HSE06 hybrid DFT run on Ge2 Ni3 Pt1 Si2 (space group Amm2, No. 38) (remark: doubtful: it includes the strain energy of another functional's geometry) finished: enthalpy of formation = -0.4 eV/atom
PET-MAD-S 1.6 (machine-learned potential) run on Ga1 In2 N4 Y1 (space group P3m1, No. 156) finished: enthalpy of formation = -0.6 eV/atom
HSE06 hybrid DFT run on Ga2SbN2As (space group P3m1) (remark: doubtful: it includes the strain energy of another functional's geometry) finished: enthalpy of formation = 0.3 eV/atom
SCAN+rVV10 run on F2 H1 K1 (space group R-3m, No. 166) finished: enthalpy of formation = -2.4 eV/atom; vs experiment: F2 H1 K1 (tetragonal, I4/mcm): formation enthalpy -920.1 kJ/mol (298 K)
DFT-LDA run on TiNb5Fe4Pd2 (space group I4/mmm) (remark: doubtful: it includes the strain energy of another functional's geometry) finished: enthalpy of formation = -0.2 eV/atom
DFT (PBEsol) run on ordered LiCl₀.₅Br₀.₅ (space group I-42d, No. 122) finished: enthalpy of formation = -1.8 eV/atom
rSCAN run on Al3 As7 Ga4 (space group R3m, No. 160) (remark: doubtful: it includes the strain energy of another functional's geometry) finished: enthalpy of formation = -0.5 eV/atom
rVV10 run on As4 Br4 S1 Se3 (space group Cm, No. 8) finished: enthalpy of formation = -0.4 eV/atom
r2SCAN meta-GGA run on ZnCd5Se2Te4 (space group P3m1) finished: enthalpy of formation = -0.6 eV/atom
HSE06 hybrid DFT run on B4 Mo1 Ta2 (space group Immm, No. 71) finished: enthalpy of formation = -0.7 eV/atom
r2SCAN meta-GGA run on Hf5Hg (space group P4/mmm) finished: enthalpy of formation = 0.0 eV/atom
PET-OMat-S (machine-learned potential) run on Ga4 Hf1 Sb4 Ti3 (space group I4mm, No. 107) finished: enthalpy of formation = -0.3 eV/atom
HSE06 hybrid DFT run on C2 N2 Nb3 V1 (space group Pmm2, No. 25) (remark: doubtful: it includes the strain energy of another functional's geometry) finished: enthalpy of formation = -0.8 eV/atom
WC run on Ga3 La4 Ni1 (space group Pmm2, No. 25) (remark: doubtful: it includes the strain energy of another functional's geometry) finished: enthalpy of formation = -0.5 eV/atom
PET-OMat-S (machine-learned potential) run on Al1 K1 Se2 (space group R-3m, No. 166) finished: enthalpy of formation = -1.0 eV/atom
DFT (PBEsol) run on normal spinel MgAl₂O₄ finished: enthalpy of formation = -3.1 eV/atom; vs experiment: formation enthalpy -552.8 kcal/mol (spinel, 298 K)
r2SCAN meta-GGA run on Au1 K1 Se2 Zn1 (space group Cmme, No. 67) finished: enthalpy of formation = -0.8 eV/atom
r2SCAN meta-GGA run on YTiSe (space group P4/nmm) finished: enthalpy of formation = -1.2 eV/atom
SevenNet-l3i5 (machine-learned potential) run on Cl5 F1 Ti1 Zr1 (space group I4mm, No. 107) (remark: not the ground state) finished: enthalpy of formation = -1.9 eV/atom
r2SCAN+D3(BJ)-ATM run on Al1 Ba1 Cu2 (space group P6₃/mmc, No. 194) finished: enthalpy of formation = -0.2 eV/atom
MACE-MPA-0+D3(BJ) (machine-learned potential) run on O4 Ta1 Y1 (space group Cmc2₁, No. 36) finished: enthalpy of formation = -3.4 eV/atom; vs experiment: O4 Ta1 Y1 (M' monoclinic, P2/c): formation enthalpy -2067 kJ/mol (powder, 298 K, oxide melt solution calorimetry with literature oxide enthalpies)
HSE06 hybrid DFT run on As3 Ga3 In2 N2 (space group Imm2, No. 44) finished: enthalpy of formation = -0.1 eV/atom
DFT-LDA run on Au1 Ca1 O2 (space group C2/m, No. 12) (remark: doubtful: it includes the strain energy of another functional's geometry) finished: enthalpy of formation = -1.9 eV/atom
rev-vdW-DF2 run on Hg2SbI2 (space group P-1) (remark: doubtful: it includes the strain energy of another functional's geometry) finished: enthalpy of formation = -0.4 eV/atom
DFT (PBEsol) run on PbHg4Se2Te3 (space group R3m) finished: enthalpy of formation = -0.1 eV/atom
MACE-MPA-0 (machine-learned potential) run on Ca1 P1 Pd2 Si1 (space group I4mm, No. 107) finished: enthalpy of formation = -0.8 eV/atom
rVV10 run on Ti2TaGe (space group Fm-3m) finished: enthalpy of formation = -0.2 eV/atom
vdW-DF3-opt2 run on Li5 Pt1 (space group P-62m, No. 189) finished: enthalpy of formation = -0.3 eV/atom
DFT-LDA run on Bi1 In2 N6 Sc3 (space group P3m1, No. 156) finished: enthalpy of formation = -1.0 eV/atom
DFT (PBEsol) run on Cd1 O4 Sc2 (space group R3m, No. 160) finished: enthalpy of formation = -2.8 eV/atom
HSE06 hybrid DFT run on Al2 As1 Bi2 Ga1 (space group P3m1, No. 156) (remark: doubtful: it includes the strain energy of another functional's geometry) finished: enthalpy of formation = -0.1 eV/atom
WC run on BeZnCd4S6 (space group Cm) (remark: doubtful: it includes the strain energy of another functional's geometry) finished: enthalpy of formation = -0.7 eV/atom